## tetragonal ordered ZrGe₀.₅Si₀.₅O₄ [I-4], uniaxial ε_[001] = -3.6%, ε⊥ = 0
MACE-MPA-0 (machine-learned potential) results
energy relative to the unstrained cell: 14.05 meV/atom
uniaxial stress, positive in tension: -12.37 GPa

## MnP-type FeAs [Pnma]
DFT-PBEsol results
lattice constant a: 5.383 Å
lattice constant b: 3.219 Å
lattice constant c: 5.961 Å
density: 8.410 g/cm³
mean distance to the nearest neighbour: 2.304 Å
shortest distance from As to its first shell of neighbours: 2.304 Å
expt.: a = 5.439, b = 3.373, c = 6.026 Å (orthorhombic MnP-type, 300 K, powder XRD, on the paper's own axes), density = 7.83 g/cm³

## tetragonal tungsten digermanide (WGe₂) [I4/mmm], under biaxial strain of +1% in the (100) plane
DFT-PBEsol results
lowest optical phonon at the zone centre (negative if imaginary): 167.4 cm⁻¹

## C54 RuAl₂, -2% [100] uniaxial strain
DFT-r2SCAN results
energy relative to the unstrained cell: 6.108 meV/atom
uniaxial stress, positive in tension: -7.103 GPa